Simulation summary

crystal  space group  experimental value  method  volume [Å3/atom]
Ge  R-3m, rhombohedral  Ge (Fd-3m): volume = 22.63 Å³/atom (diffraction)  LDA  19
ZrTa2Ir2Ga2  R-3m, rhombohedral  -  r2SCAN  18
Zr2TaGe6  C222, orthorhombic  -  r2SCAN  17
Zr4PtAg  P4/mmm, tetragonal  -  r2SCAN  21
Sr2AuAsO6  C2/m, monoclinic  -  HSE06  13
BaMgLaBiO5  Imm2, orthorhombic  -  HSE06  15
Ti3Nb2MoSi2  C2, monoclinic  -  r2SCAN  16
CaMgLa4Zn6  I4/mmm, tetragonal  -  vdW-DF3-opt2  24
In2AlTeSe2  Cm  -  MACE-MPA-0+D3(BJ) (machine-learned potential)  30
Ga2In2As3Sb  Cmm2, orthorhombic  -  r2SCAN  27
CsRbK2Pt2Te4  C2, monoclinic  -  PBEsol  34
Co2PdNi2  R-3m, rhombohedral  -  EAM (force field)  12
Nb2ZrVB3  Cm, monoclinic  -  optB88-vdW  14
In6PSb5  C2/m, monoclinic  -  MACE-MPA-0 (machine-learned potential)  27
ZrNbS3Te  Cm, monoclinic  -  rev-vdW-DF2  23
Zr2Rh12AlGa  I4/mmm  -  r2SCAN  15